Calculated properties

At the r²SCAN+rVV10 level, SrMgIn<sub>2</sub> (P2<sub>1</sub>/m) (no spin) shows a V/N of 28.0 Å³ per atom.

At the DFT (r2SCAN) level, the (114) surface of LaY2Ge4 (Immm) shows a work function Φ of 3.47 eV.

According to an optimally tuned hybrid (PBE-based, with a spin-orbit correction), MgZnO<sub>2</sub> (Pmc2<sub>1</sub>) has a calculated optimally tuned hybrid-functional separation between the lowest direct gap and the fundamental gap of 0.00 eV.

According to Boltzmann equation in r²SCAN, cubic HfW<sub>2</sub>O<sub>8</sub> has a mean fractional phonon linewidth at T = 300 K from r²SCAN Boltzmann transport calculations of 9.31 %.

At the DFT (r2SCAN) level, YAu<sub>3</sub>Ga<sub>2</sub> (Pnma) shows an E<sub>form</sub> of -0.57 eV/atom.

According to DFT (r2SCAN), ZnIn2SnO6 (R3) has an E<sub>form</sub> of -1.77 eV/atom.

At the DFT (r2SCAN) level, In4GeS3 (I4/mmm) shows a net spin moment of 0.00 μB per atom.

At the DFT (r2SCAN) level, Cu<sub>2</sub>Ta<sub>4</sub>O<sub>11</sub> (C2/c) shows an E<sub>form</sub> of -2.60 eV/atom.

According to r²SCAN with the gap of HSE06, with independent particles, BiTiRuO<sub>6</sub> (P312) has a k<sub>film</sub>(365 nm) of 0.82 and a film refractive index at 365 nm of 3.03.

According to HSE06+D3, CuAu-ordered InAlAs<sub>2</sub> (P-4m2) has a net spin moment of 0.00 μB per atom.

At the hybrid DFT (HSE06) level, BaLa<sub>2</sub>O<sub>4</sub> (Fd-3m) shows a net spin moment of 0.00 μB per atom.

According to r²SCAN, at 300 K with vibrations, Sc3Al5O12 (Ia-3d) has a r2SCAN volume at 300 K including vibrational effects of 10.06 Å³ per atom.

At the HSE06+D3 level, Tl2SeS (Fmmm) shows a V/N of 26.0 Å³ per atom.

According to r²SCAN+U, VOF<sub>2</sub> (Cc) has a net spin moment of 0.00 μB per atom.

At the hybrid DFT (HSE06) level, Ca4TiN4 (P-1) shows a HSE06 lattice thermal conductivity in the a direction at 300 K from the phonon BTE of 4.95 W/m·K, a κ<sub>L</sub> along b at 300 K (BTE, HSE06) of 4.49 W/m·K, a c-axis κ<sub>l</sub> at T = 300 K obtained by solving the BTE at the HSE06 level of 4.31 W/m·K, a phonon mean free path at which the normalized cumulative κ<sub>L</sub> reaches 0.5 (BTE with HSE06, T = 300 K) of 23.4 nm, an isotopically pure mean κ<sub>L</sub> at 300 K (HSE06, BTE) of 4.71 W/m·K and a fractional four-phonon scattering rate Γ<sub>4</sub>/Γ<sub>tot</sub> of heat-carrying phonons at 300 K from the HSE06 Boltzmann transport equation (BTE) of 8.0 %.

According to r²SCAN+rVV10, Gd3AlO6 (Cmc21) has an incompressibility of 152 GPa.

At the r²SCAN+rVV10 level, Y<sub>3</sub>Se<sub>4</sub> (C2/m) shows an E<sub>form</sub> of -2.14 eV/atom.

According to DFT (r2SCAN), Cs<sub>3</sub>GeTe<sub>3</sub> (C2/c) has a net spin moment of 0.00 μB per atom.

At the derived from AMSET without the carriers' screening of phonons (r²SCAN's bands fitted to HSE06's, with spin-orbit coupling), and from the phonons' Boltzmann equation (r²SCAN+rVV10) level, ZnInAsTe (R3m) shows a maximum p-type thermoelectric figure of merit at 600 K (κ<sub>L</sub> scaled from 300 K) of 0.191.

As measured, HfS3 (P21/m) has an optical gap of 2.8 eV (ZrSe3 type, optical absorption). According to hybrid DFT (HSE06), HfS<sub>3</sub> (P2<sub>1</sub>/m) has a calculated bandgap energy of 1.97 eV.

At the DFT (r2SCAN) level, Co2SmGe2 (I4/mmm, no. 139) (remark: 4f moments left out) shows a maximum on-site magnetic moment of 1.02 Bohr magnetons, a net magnetization of 0.00 T, a Fermi-level spin polarization magnitude of 0.00 % and an energy by which FM order is favored over the best competing order of -48 meV per magnetic atom.

According to hybrid DFT (HSE06), NaAlSnSe<sub>4</sub> (I-4) has a calculated bandgap energy of 3.11 eV.

According to r²SCAN+U, MgNi4O8 (R-3m) has a fully quasiharmonic direction-averaged coefficient of linear thermal expansion at 300 K (r²SCAN+U) of 6.9 ppm/°C and a degree of cancellation of the positive thermal expansivity contribution by negative-γ phonon modes at T = 300 K (Hubbard-corrected r2SCAN) of 0.00 %.

According to r²SCAN with independent particles and HSE06's gap, where absorption reaches 1 per μm, Cs<sub>2</sub>RuO<sub>4</sub> (Pnma) (gap: HSE06, wavelength: 589, thickness: 200) has a photon energy at α = 1 × 10⁴ cm⁻¹ of 2.72 eV.

At the DFT (r2SCAN) level, the (0 1 0) face of GaAlN<sub>2</sub> (Pmc2<sub>1</sub>) shows a specific surface energy of 1.93 J/m².

At the r²SCAN+U level, the (10-14) face of NiGeO<sub>3</sub> (R-3) shows a specific surface energy of 1.34 J/m².

According to DFT (r2SCAN), RbEr<sub>2</sub>Cu<sub>3</sub>S<sub>5</sub> (Cmcm) has a shear modulus G of 37 GPa and an E of 93 GPa.

In the lab, Au2O(SeO3)2 (Pba2) shows a volume of 14.18 Å³/atom (diffraction). According to rev-vdW-DF2, Au2O(SeO3)2 (Pba2) has a V/N of 14.8 Å³ per atom.

At the DFT (r2SCAN) level, MnRuSn (C2/m) shows a calculated bandgap energy of 0.00 eV.

According to r²SCAN+rVV10, thortveitite-type Sc<sub>2</sub>Ge<sub>2</sub>O<sub>7</sub> has an incompressibility of 156 GPa.

At the DFT (r2SCAN) level, Pa<sub>2</sub>MgIr<sub>2</sub> (P4/mbm) shows a crystallographic density D<sub>x</sub> of 13.72 g/cm³, a decomposition energy ΔE<sub>d</sub> (compound minus competing phases) of 3 meV/atom, a cohesive energy of 6.51 eV/atom and an electronic DOS g(E<sub>F</sub>) of 0.99 per eV per atom.

According to r²SCAN+rVV10, NaAlTe<sub>2</sub> (I4/mcm) has a κ<sub>L</sub> along the highest-κ direction at 300 K (r2SCAN, BTE) of 1.97 W/m·K.